Formula	Space group	Method	Mean atomic volume [Å^3/atom]	experiment
BaYb3O4	Pm-3m	r²SCAN	15.8	-
orthorhombic Cs₂Pd₃S₄	#69	r2SCAN+rVV10	25.9	Cs2Pd3S4 (C2/m): volume 25.94 Å³/atom (diffraction)
tetragonal MnNSbU	#129	r2SCAN+rVV10	18.9	-
TiSi2	P6422	GGA-PBE	14.2	TiSi2 (Fddd): volume 14.14 Å³/atom (diffraction)
orthorhombic BOsW	#62	GGA-PBE	12.0	-
AlNbO4	Cmc21	r2SCAN+rVV10	11.7	-
NaBa2VO4(O2)	I4/mcm	r²SCAN	16.2	-
tetragonal BiGa₂Sb	#122	GGA-PBE	31.7	-
FeScF8	Fm-3m	r2SCAN+U	12.4	-
rhombohedral GdH₁₂LaN₆	#148	r2SCAN+rVV10	9.6	-
triclinic Rb₂(OH)₂·H₂O	#1	r2SCAN+rVV10	12.6	-
HfCO4	I41/amd	GGA-PBE	9.5	-
triclinic AlMnO₆Sb₂	#2	r2SCAN+rVV10	14.3	-
orthorhombic Co₃Mo₂P₃W	#38	r²SCAN	12.0	-
triclinic Fe₃O₁₀Rb₂U₂	#1	r2SCAN+U	15.0	-
rhombohedral As₄Bi₄Te₃	#166	r2SCAN+rVV10	29.5	-